First-principles data

Formula & Space group & Case & Functional & Remark & Result & experiment \\
\hline
Ge1 Ni1 Pd1 Pt2 Si1 & P3m1 & superlattice with a 1 + 1 repeat & MACE-MPA-0 (machine-learned potential) & - & B0 152 GPa & - \\
1T-manganese diselenide & - & - & rev-vdW-DF2 & - & cell volume per atom 20 A^3/atom & MnSe2 (Pa-3): volume 22.02 Å³/atom (diffraction) \\
YLuBiO2 & Cmmm & 1 + 1 superlattice & DFT (r2SCAN) & - & mean nearest-neighbour (NN) distance of lutetium for a coordination number of 4 2.186 Å & - \\
Ti3S & Cmcm & - & DFT (LDA) & - & electronic density of states near the Fermi level (within about 0.4 eV) 0.868 states/eV per atom & - \\
Zr4CN2 & I-4m2 & - & DFT-PBEsol & - & cell volume per atom 14 A^3/atom & - \\
AlB2 & P6/mmm & - & WC & - & electronic density of states near the Fermi level (within about 0.4 eV) 0.123 states/eV per atom & - \\
Ba3 S1 Se1 Te1 & P2/m & superlattice with a 1 + 1 repeat & WC & - & direction-averaged hole mass mh (harmonic mean) 0.359 m_e & - \\
Pt1 V4 & R-3m & - & DFT (r2SCAN) & - & lattice constant a 4.235 Å; lattice constant c 13.05 Å; D_calc 9.804 g/cc; average nearest-neighbor distance ⟨dNN⟩ 2.520 Å; mean nearest-neighbour (NN) distance of vanadium for a coordination number of 14 2.770 Å & - \\
Pt5 Ru1 & Cmmm & - & DFT-PBEsol & - & electronic density of states near the Fermi level (within about 0.4 eV) 1.441 states/eV per atom & - \\
Al3 Hf2 & Fdd2 & - & AM05 & - & electronic density of states near the Fermi level (within about 0.4 eV) 0.522 states/eV per atom & - \\
Ba2 Mg1 S2 Se2 Sr1 & Pm & superlattice with a 3 + 3 repeat & hybrid DFT (HSE06) & - & calculated energy gap 2.7 eV & - \\
K2Au4AsP & I-4 & 1 + 1 superlattice & DFT-PBEsol & - & average electron effective mass 0.29 m_e & - \\
Co1 Sb1 Ti2 & P2_1/m & - & DFT-PBEsol & - & calculated energy gap 0.0 eV & - \\
CsAuSe2 & P4/mbm & - & MACE-MPA-0 (machine-learned potential) & - & C11 16.89 GPa; C12 16.61 GPa; C13 9.16 GPa; C33 81.93 GPa; C44 6.22 GPa; highest phonon frequency at q = 0 for the cell used in the calculation 214.2 cm-1 & - \\
ordered CeAuSi0.5Ge0.5 & P3m1 & superlattice with a 1 + 1 repeat & DFT (r2SCAN) & - & largest local magnetic moment (spin contribution) 0.729 μB & - \\
Al1 Sb2 Sc1 & P6_3mc & - & DFT (r2SCAN) & - & ΔHf -0.5 eV/atom & - \\
ordered LaNiSn0.5Si0.5N & P2_1/m & superlattice with a 2 + 2 repeat & DFT (LDA) & - & electronic density of states near the Fermi level (within about 0.4 eV) 0.433 states/eV per atom & - \\
Hf2GaB & R3m & - & DFT (LDA) & - & electronic density of states near the Fermi level (within about 0.4 eV) 0.788 states/eV per atom & - \\
Nb1 S4 W1 & P-6m2 & - & GFN1-xTB (tight binding) & - & electronic density of states near the Fermi level (within about 0.4 eV) 0.502 states/eV per atom & - \\
ordered Al0.5In0.5Se & Pmmn & superlattice with a 2 + 2 repeat & DFT (r2SCAN) & doubtful & average electron effective mass 0.14 m_e & - \\
ε-triiron carbide & - & - & r²SCAN-L & - & electronic density of states near the Fermi level (within about 0.4 eV) 0.705 states/eV per atom; spin polarization around the Fermi energy -31.81 %; largest local magnetic moment (spin contribution) 2.087 μB & - \\
Cu2AgIn & Pmmn & - & vdW-DF2 & doubtful: it includes the strain energy of another functional's geometry & ΔHf 0.2 eV/atom & - \\
Au4 La1 Sn4 Sr1 & P4mm & superlattice with a 1 + 1 repeat & SCAN & doubtful: it includes the strain energy of another functional's geometry & ΔHf -0.8 eV/atom & - \\
Ir4SiGe & P21/c & 2 + 2 superlattice & DFT-PBEsol & - & electronic density of states near the Fermi level (within about 0.4 eV) 0.516 states/eV per atom & - \\
AlS & I4/mmm & - & AM05 & doubtful: it includes the strain energy of another functional's geometry & ΔHf -0.7 eV/atom & - \\
Co1 Cu1 Fe1 Ni1 & Pmn2_1 & superlattice with a 2 + 2 repeat & PET-OMat-S (machine-learned potential) & - & B0 147 GPa & - \\
ordered Sc0.5In0.5N & P-4m2 & superlattice with a 1 + 1 repeat & DFT (LDA) & - & calculated energy gap 1.3 eV & - \\
As1 Co2 Te2 & - & 2D slab, bilayer, parallel stacking, Te over Te & rVV10 & - & E_vac − EF 4.8 eV & - \\
Ca1 Ge1 Pd2 Si1 & I4mm & - & MACE-MPA-0 (machine-learned potential) & - & C44 36.74 GPa; Poisson's ratio (Voigt–Reuss–Hill average) 0.337; polycrystalline longitudinal sound velocity 4.526 km/s; transverse sound velocity vt of the polycrystalline aggregate 2.242 km/s; ΘD (elastic) 284.1 K & - \\
Fe1 Ta2 W1 & P4/mmm & - & DFT (LDA) & - & ΔHf -0.1 eV/atom & - \\
Br1 Cl1 Cr1 F1 In1 & Pmmm & superlattice with a 3 + 3 repeat & DFT (r2SCAN) & - & mean nearest-neighbour (NN) distance of chlorine for a coordination number of 2 2.596 Å & - \\
TaCo & Pm-3m & - & MS-PBEl & not the ground state & electronic density of states near the Fermi level (within about 0.4 eV) 0.484 states/eV per atom; spin polarization around the Fermi energy 41.70 %; largest local magnetic moment (spin contribution) 1.600 μB & - \\